1. Ca10Bi4O3 (I4/mmm): r²SCAN+rVV10 bulk modulus B 49 GPa
2. Cs$_{3}$TlAu$_{6}$S$_{5}$ (P31m): r²SCAN+rVV10 bulk modulus B 16 GPa
3. HoCuPb (P6$_{3}$/mmc): r2SCAN bulk modulus B 78 GPa
4. LaScPd (P4/nmm): r2SCAN bulk modulus B 67 GPa
5. CaPbO3 (Pnma): r2SCAN bulk modulus B 130 GPa
6. RbThSe$_{2}$F (P2$_{1}$/m): r²SCAN+rVV10 bulk modulus B 26 GPa
7. Li2C2 (Immm): r2SCAN bulk modulus B 44 GPa [measured: bulk modulus 39 GPa (powder, synchrotron XRD in a diamond anvil cell)]
8. ErScS$_{3}$ (Pnma): r2SCAN bulk modulus B 82 GPa
9. Yb$_{3}$Ni$_{6}$Si$_{2}$ (Im-3m): r2SCAN bulk modulus B 113 GPa
10. Ga$_{3}$Sn(BO$_{3}$)$_{4}$ (R32): r2SCAN bulk modulus B 190 GPa
11. YSc$_{2}$Cu$_{4}$Ge$_{2}$Si$_{2}$ (Immm): r2SCAN bulk modulus B 119 GPa
12. V$_{5}$Ge$_{2}$Si (I4/mcm): r2SCAN bulk modulus B 153 GPa
13. CrFe$_{2}$Ni$_{5}$ (I4/mmm): r2SCAN bulk modulus B 192 GPa
14. La4AgZn (P4/mmm): r2SCAN bulk modulus B 36 GPa
15. Ca2LaAg2Ge2 (R-3m): r2SCAN bulk modulus B 49 GPa
16. LaSnO (P4/nmm): r2SCAN bulk modulus B 67 GPa
17. V6PdAs (Pm-3): r2SCAN bulk modulus B 203 GPa
18. Co$_{3}$CuAl$_{4}$ (P4/mmm): r2SCAN bulk modulus B 165 GPa
19. V$_{2}$RhPd$_{2}$ (I4/mmm): r2SCAN bulk modulus B 194 GPa
20. Zr$_{2}$Rh$_{5}$Sn (Pbam): r2SCAN bulk modulus B 206 GPa
21. OsC$_{6}$N$_{4}$H$_{8}$Cl$_{4}$ (P-1): r²SCAN+rVV10 bulk modulus B 16 GPa
22. Sc3CoRuGa4 (P-6): r2SCAN bulk modulus B 113 GPa
23. thortveitite-type Sc$_{2}$Ge$_{2}$O$_{7}$ (C2/m): r2SCAN bulk modulus B 155 GPa
24. PdAsS (P2$_{1}$3): r2SCAN bulk modulus B 110 GPa
25. mullite-type LaMn$_{2}$O$_{5}$: r²SCAN+U bulk modulus B 160 GPa
26. LaCrTe$_{3}$ (Pnma): r²SCAN+rVV10 bulk modulus B 61 GPa
27. Ca$_{2}$Cu$_{6}$Ge$_{5}$ (I4/mmm): r2SCAN bulk modulus B 93 GPa
28. VSbSe$_{3}$ (Pnma): r²SCAN+rVV10 bulk modulus B 35 GPa
29. Ca$_{6}$In$_{5}$Bi (Cmmm): r2SCAN bulk modulus B 37 GPa
30. Zr$_{4}$Co$_{2}$In$_{4}$Sn (P2/m): r2SCAN bulk modulus B 101 GPa
31. V$_{2}$GaAl$_{2}$ (C2/c): r2SCAN bulk modulus B 111 GPa
32. KCeSiS$_{4}$ (P2$_{1}$): r²SCAN+rVV10 bulk modulus B 26 GPa